Simulation summary

Q: What does r2SCAN meta-GGA give for LiV2B6 [P6/mmm]?
A: The average QTAIM charge of Li is 0.86 e, the average QTAIM charge of V is 1.37 e and the average QTAIM charge of B is -0.60 e.

Q: What does r2SCAN meta-GGA give for tetragonal Ti2ZrHfAs2 [I4mm, #107]?
A: The K0 is 148 GPa.

Task: estimate the r2SCAN meta-GGA result for monoclinic RuFeP4 [P2/m, #10].
Answer: me* (DOS) 2.2 m0, effective density of states in the conduction band at 300 K 8.4e+19 cm⁻³, spacing of the two lowest CBs 0.51 eV, hole mass 0.75 m0, density of states effective mass of holes 1.4 m0 and effective density of states at the valence band edge at 300 K 4e+19 cm⁻³

Task: estimate the r2SCAN+rVV10 result for SrAgScTe2Se [Cmcm].
Answer: volume 26.9 Å³/atom

Task: estimate the r2SCAN+rVV10 result for monoclinic CaCl2·4H2O [P21/c, #14].
Answer: formation energy -1.43 eV atom⁻¹
In experiments on CaCl2(H2O)4 (P-1), the formation enthalpy is -480.3 kcal/mol (298 K).

Task: estimate the r2SCAN meta-GGA result for tetragonal PdRu2Ta [P4/mmm, #123].
Answer: mean ε2 over 800–2500 nm (interband only, no Drude term) 36

Task: estimate the r2SCAN meta-GGA result for tetragonal IrRu2Hf3 [P4/mmm, #123] (remark: metallic, and in good metals electrons carry most of the heat).
Answer: electronic thermal conductivity κe at 300 K estimated using the Wiedemann-Franz law 25 W/(m K), B/G 2.47, compressional wave velocity 4.65 km/s, vt 2.38 km/s, Debye velocity 2.67 km/s, Debye characteristic temperature 309 K and κL,min 0.79 W/(m K)

Q: What does r2SCAN+rVV10 give for orthorhombic TiS3 (titanium trisulfide) [Cmcm, #63]?
A: The in-plane electron effective mass is 0.67 m0, the me* (DOS) is 1.1 m0, the effective density of states in the conduction band at 300 K is 3.1e+19 cm⁻³, the spacing of the two lowest CBs is 0.32 eV, the hole mass is 0.73 m0 and the intralayer hole effective mass is 0.54 m0.
Measurements on TiS3 (P21/m) find a hole mass of 0.37 m_e (along a, nano-ARPES).

Task: estimate the r2SCAN meta-GGA result for Ta3W13 [Amm2].
Answer: bare intraband plasma frequency ħω_p 6.16 eV, minimum unscreened plasma energy over polarizations 6.09 eV, localised surface plasmon Q factor (−ε1/ε2) for 633 nm light 0.04, αs (opaque sample) 38 %, visible light transmittance of a 10 nm film 19 % and hyperbolic bandwidth 0.00 eV

Q: What does r2SCAN shifted to the HSE06 gap give for monoclinic PuSeF [P21/m, #11]?
A: The n(0) is 2.26, the electronic dielectric constant is 5.11, the refractive index at 589 nm is 2.54, the zero-frequency electronic birefringence Δn(0) is 0.544, the optical anisotropy Δn (589 nm) is 0.901 and the direct absorption edge (α = 1 μm⁻¹) is 2.33 eV.

Q: What does r2SCAN meta-GGA give for monoclinic FeCr8V2 [C2/m, #12]?
A: The formation energy is 0.07 eV atom⁻¹.

Task: estimate the r2SCAN+rVV10 result for triclinic V2CuF12 [P-1, #2].
Answer: B/G 1.57, compressional wave velocity 3.62 km/s, vt 2.12 km/s, Debye velocity 2.35 km/s, Debye characteristic temperature 306 K and κL,min 0.84 W/(m K)

Q: What does r2SCAN meta-GGA give for monoclinic Ti3BTe [P21/m, #11]?
A: The average Bader volume per Ti atom is 12.1 Å3, the average Bader volume per B atom is 12.4 Å3 and the average Bader volume per Te atom is 27.9 Å3.

Q: What does r2SCAN meta-GGA give for orthorhombic Cu2O3 (copper(III) oxide) [Fdd2, #43]?
A: The B/G is 2.13, the compressional wave velocity is 5.70 km/s, the vt is 3.06 km/s, the Debye velocity is 3.42 km/s, the Debye characteristic temperature is 476 K and the κL,min is 1.4 W/(m K).

Task: estimate the r2SCAN shifted to the HSE06 gap result for monoclinic Cu2SiS3.
Answer: calculated offset of the absorption onset above the band gap 0.10 eV, direct absorption edge (α = 10 μm⁻¹) 2.85 eV, α at 589 nm (direct transitions only) 4.2 per μm and maximum theoretical PV efficiency for a 0.5-micrometer-thick absorber (direct absorption only) 23.9 %

Task: estimate the r2SCAN meta-GGA result for Sr2BiIrO6 [P21/c].
Answer: number of 2p electrons per oxygen atom in filled states 5.1 and band center ε_2p − EF of occupied O states -3.69 eV

Task: estimate the r2SCAN + spin-orbit coupling result for C33H34BLiN2O6 [P1].
Answer: valence-band spin splitting Δv 0.00 meV and spin splitting ΔCB 0.00 meV

Q: What does HSE06 hybrid DFT give for rhombohedral CaTlTeI [R3m, #160]?
A: The calculated smallest direct gap is 2.98 eV, the calculated electronic band gap Eg with SOC included is 2.16 eV and the calculated direct band gap with SOC is 2.66 eV.

Q: What does r2SCAN meta-GGA give for Ca5TiN4F2 [Amm2]?
A: The hole effective mass along a is 3.0 m0, the effective mass of holes in the c direction is 4.8 m0 and the hole effective mass along [010] is 8.7 m0.

Q: What does r2SCAN meta-GGA give for tetragonal IrCoBaP2 [I-4m2, #119]?
A: The absorption cross section per particle volume (C_abs/V) for a small sphere immersed in water, 400 to 700 nm is 18 μm²/μm³ and the absorption cross section per particle volume (C_abs/V) for a small sphere immersed in water, 700 to 1350 nm is 8.2 μm²/μm³.

Task: estimate the r2SCAN+U+rVV10 result for triclinic CoCuTlCl6 [P1, #1].
Answer: distance between the nearest copper and chlorine atoms 2.28 Å, distance between the nearest cobalt and chlorine atoms 2.36 Å and distance between the nearest thallium and chlorine atoms 2.46 Å

Task: estimate the r2SCAN+rVV10 result for monoclinic In3Tl2At5 [C2/m, #12].
Answer: E above hull 38 meV/atom, D_calc 6.96 g/cm^3 and formation energy E_f calculated with spin–orbit coupling (SOC) -0.325 eV atom⁻¹

Task: estimate the r2SCAN meta-GGA result for Pd8Ga2Se [C2/m].
Answer: Pd 4d contribution to N(EF) in states per eV per Pd atom 0.30, Ga 4s contribution to N(EF) in states per eV per Ga atom 0.060, Ga 4p contribution to N(EF) in states per eV per Ga atom 0.35 and Se 4p contribution to N(EF) in states per eV per Se atom 0.47

Task: estimate the r2SCAN meta-GGA result for La2MgCSb [P4/mmm].
Answer: band center ε_5s − EF of occupied Sb states -9.54 eV, number of 5p electrons per antimony atom in filled states 3.8 and band center ε_5p − EF of occupied Sb states -2.78 eV